DFT results

## molybdenum ditelluride (MoTe2), free-standing 2D crystal
DFT (PBEsol) results
average in-plane Young's modulus Y_2D: 89.52 N/m

## FeCoPtNi (Pmmm)
DFT (r2SCAN) results
density of states within about 0.2 eV of the Fermi energy: 0.470 states/eV per atom
⟨v_F⟩: 4.712 10⁵ m/s
spin polarisation near the Fermi level: -36.04 %
maximum local spin moment: 3.128 μ_B

## bismuth(III) selenide (Bi2Se3), free-standing 2D crystal
HSE06@PBE results
computed minimum direct band gap: 1.746 eV

## HfWV2O8 (Cmmm), ferromagnetic (010) sheets with alternating magnetization
DFT (PBE) results
volume per atom: 11 Å^3/atom

## Ga3AsSb2 (I-4m2), biaxially strained by +3% in the (001) plane, cell otherwise fixed
DFT (PBEsol) results
remark: doubtful
strain energy: 16.97 meV atom⁻¹

## Na5LiSe6 (P-62m)
DFT-LDA results
density of states within about 0.4 eV of the Fermi energy: 0.369 states/eV per atom

## ScCrInC (P-6m2)
PET-OMat-S (machine-learned potential) results
polycrystalline shear modulus in the Voigt-Reuss-Hill approximation: 59.99 GPa
Hill Young's modulus E_H: 148.5 GPa
stiffness matrix element C11: 187.3 GPa
stiffness matrix element C12: 74.24 GPa
stiffness matrix element C13: 34.66 GPa
stiffness matrix element C33: 189.2 GPa

## AlInMnNi (P4/mmm), biaxial ε_∥ = +3%, (001) plane
DFT (PBE) results
net magnetic moment μ: 0.7 μB per atom

## TaTi2Al6 (C222)
PBEsol+SOC results
density of states within about 0.2 eV of the Fermi energy: 1.086 states/eV per atom

## cubic perovskite barium plumbate
DFT (r2SCAN) results
volume per atom: 16 Å^3/atom
lab value: BaPbO3 (C2/m): volume 15.47 Å³/atom (diffraction)

## Zn5S3Se2 (R3m), shear strain of +1.5% between the [11-20] and [1-100] directions
Stillinger-Weber (force field) results
strain energy: 0.450 meV atom⁻¹
shear stress τ: 0.469 GPa

## Lu3Sc5S (P-62m)
PET-OMat-S (machine-learned potential) results
K_0: 52 GPa